{"formula": "tetragonal O8Si2TaY", "sg": "I-4, tetragonal", "case": "V_Si^{0} center (site 1 of 2), simulation box of 24 atoms", "xc": "PBE0@PBE", "calculated largest eigenvalue gap in the neighborhood of the Fermi level [eV]": 2.662, "calculated ε(lowest unoccupied) − ε(highest occupied) [eV]": 2.023, "net spin magnetic moment per cell [Bohr magnetons]": 4, "highest spin moment of any atom [Bohr magnetons]": 0.432}
{"formula": "orthorhombic AsGa2InP2", "sg": "Imm2, orthorhombic", "case": "Si_As center, 1 out of 5", "xc": "MS2", "calculated largest eigenvalue gap in the neighborhood of the Fermi level [eV]": 1.010, "calculated ε(lowest unoccupied) − ε(highest occupied) [eV]": 0.000}
{"formula": "trigonal MoSe2Te2W", "sg": "P3m1, trigonal", "case": "biaxially strained by +2.25% in the (0001) plane", "xc": "HSE06@PBE", "calculated largest eigenvalue gap in the neighborhood of the Fermi level [eV]": 1.094, "calculated ε(lowest unoccupied) − ε(highest occupied) [eV]": 1.094}
{"formula": "orthorhombic BiCl2CuS", "sg": "Cmcm, orthorhombic", "case": "S_i^{0} center, simulation box of 30 atoms", "xc": "PBEsol+D3(BJ)", "calculated largest eigenvalue gap in the neighborhood of the Fermi level [eV]": 0.825, "calculated ε(lowest unoccupied) − ε(highest occupied) [eV]": 0.825, "measured": "undoped BiCl2CuS (Cmcm): band gap = 1.44 eV (polycrystal, optical transmission)"}
{"formula": "monoclinic ordered Ge1.5Si1.5N4", "sg": "Cc, monoclinic", "case": "V_N^{0} center (site 2 of 8), simulation box of 28 atoms", "xc": "MS2", "calculated largest eigenvalue gap in the neighborhood of the Fermi level [eV]": 1.318, "calculated ε(lowest unoccupied) − ε(highest occupied) [eV]": 0.551}
{"formula": "monoclinic hafnium germanate", "sg": "C2/c, monoclinic", "case": "Ge_Hf^{0} center, simulation box of 24 atoms", "xc": "rSCAN", "calculated largest eigenvalue gap in the neighborhood of the Fermi level [eV]": 2.488, "calculated ε(lowest unoccupied) − ε(highest occupied) [eV]": 2.488}
{"formula": "trigonal ordered WS0.5Se1.5", "sg": "P3m1, trigonal", "case": "H_i^{0} center, simulation box of 24 atoms", "xc": "PBE+D3(BJ)", "calculated largest eigenvalue gap in the neighborhood of the Fermi level [eV]": 0.496, "calculated ε(lowest unoccupied) − ε(highest occupied) [eV]": 0.000}
{"formula": "monoclinic ordered Sc0.5Al0.5N", "sg": "C2/m, monoclinic", "case": "Al_Sc^{0} center (site 1 of 2), simulation box of 24 atoms", "xc": "r2SCAN+D3(BJ)-ATM", "calculated largest eigenvalue gap in the neighborhood of the Fermi level [eV]": 1.491, "calculated ε(lowest unoccupied) − ε(highest occupied) [eV]": 1.491}